Simulation summary

Task: estimate the DFT (r2SCAN) result for Mg8TiSn7N16 (Pmc21).
Answer: calculated band gap 1.70 eV

Task: estimate the r2SCAN+rVV10 result for cubic CdIn$_6$Sb$_4$Se$_4$ (F$\bar{4}$3m, #216) (remark: without spin-orbit coupling).
Answer: calculated band gap 0.00 eV

Task: estimate the hybrid DFT (HSE06) result for triclinic LaNb$_3$O$_{14}$Pb$_3$Ti (P1, #1).
Answer: calculated band gap 2.75 eV

Q: What does hybrid DFT (HSE06) give for HfSnO3 (R3m)?
A: The calculated band gap is 3.74 eV.

In the lab, BaCd2P2 (P-3m1) shows a band gap of 1.46 eV (powder, photoluminescence).
Task: estimate the hybrid DFT (HSE06) result for trigonal BaCd$_2$P$_2$ (P$\bar{3}$m1, #164).
Answer: calculated band gap 1.49 eV

Q: What does r2SCANh give for KHI2 (P21/c)?
A: The calculated band gap is 4.91 eV.

Task: estimate the hybrid DFT (HSE06) result for LaGeSbO6 (P312, no. 149).
Answer: calculated band gap 5.52 eV

Task: estimate the B3LYP result for orthorhombic Al$_2$AuInLi$_2$Pd$_2$Ti$_3$ (Imm2, #44).
Answer: calculated band gap 1.38 eV

Task: estimate the hybrid DFT (HSE06) result for In2AsP (Cmmm).
Answer: calculated band gap 1.05 eV

Task: estimate the hybrid DFT (HSE06) result for trigonal ordered BSe$_{0.5}$S$_{0.5}$ (P$\bar{3}$m1, #164).
Answer: calculated band gap 2.72 eV

In the lab, CdIn2S4 (Fd-3m) shows a band gap of 2.21 eV (300 K, indirect, reflectivity).
Q: What does GW (G0W0 from r2SCAN) give for cubic CdIn$_2$S$_4$ (Fd$\bar{3}$m, #227) (start: r²SCAN)?
A: The calculated band gap is 2.37 eV.

Q: What does DFT (r2SCAN) give for CsHgAlSe3 (P21/c)?
A: The calculated band gap is 2.40 eV.